Calculated properties

When NaLaSi2O6 (P4/mmm, #123) is calculated with SevenNet-l3i5 (machine-learned potential), the cell volume per atom is 9.8 A^3/atom. We ran PET-OMat-S (machine-learned potential) on AlB5N6 (P3m1, #156) and found that its cell volume per atom is 6.7 A^3/atom. When Heusler Co2MnGa (Fm-3m, #225) is calculated with DFT-PBEsol, the cell volume per atom is 11.2 A^3/atom. When Fe3Pt2Pd (Imma) (spins ferromagnetic) is calculated with DFT (r2SCAN), the cell volume per atom is 13.8 A^3/atom. We ran r2SCAN-L on intermetallic ZrPdAuIn (F-43m, #216) (-2% equibiaxial strain in (111)) and found that its cell volume per atom is 18.5 A^3/atom. We ran HSEsol on intermetallic CrRu2Rh6 (C2/m, #12) (+2.4% equibiaxial strain in (001)) and found that its cell volume per atom is 13.3 A^3/atom. When Ru3Ir2Ni2 (R-3m) (+1% biaxial strain in the (10-10) plane) is calculated with DFT-PBEsol, the cell volume per atom is 13.1 A^3/atom. When intermetallic RuCu3Al5 (I-4m2, #119) is calculated with PET-OMat-S (machine-learned potential), the cell volume per atom is 15.7 A^3/atom. We ran r2SCAN+SOC on Ag2CdBr2I2 (P1, #1) and found that its cell volume per atom is 35.1 A^3/atom. When the lithium iron oxide LiFeO2 (I4_1/amd, #141) is calculated with DFT-PBEsol, the cell volume per atom is 8.1 A^3/atom. We ran DFT (r2SCAN) on α-Pt2Si (uniaxial [110] strain of +2%) and found that its cell volume per atom is 15.6 A^3/atom. Experimentally, unstrained Pt2Si (I4/mmm) has a volume of 15.49 Å³/atom (diffraction). When intermetallic CuFe3PtNi (Pmm2, #25) (external pressure of 2.5 GPa) is calculated with MACE-MPA-0 (machine-learned potential), the cell volume per atom is 12.4 A^3/atom. When the strontium tin lead oxide Sr8SnPbO12 (R-3, #148) is calculated with PET-MAD-S 1.6+D3(BJ) (machine-learned potential), the cell volume per atom is 15.6 A^3/atom. We ran DFT (r2SCAN) on intermetallic RuCo4Ni3 (C2/m, #12) and found that its cell volume per atom is 11.1 A^3/atom. When intermetallic CrRh5 (P4/mmm, #123) (uniaxial [100] strain of +1.2%) is calculated with MS-B86bl, the cell volume per atom is 13.4 A^3/atom. When Tl2NbSCl5 (I4mm, #107) is calculated with PET-MAD-S 1.6 (machine-learned potential), the cell volume per atom is 27.4 A^3/atom.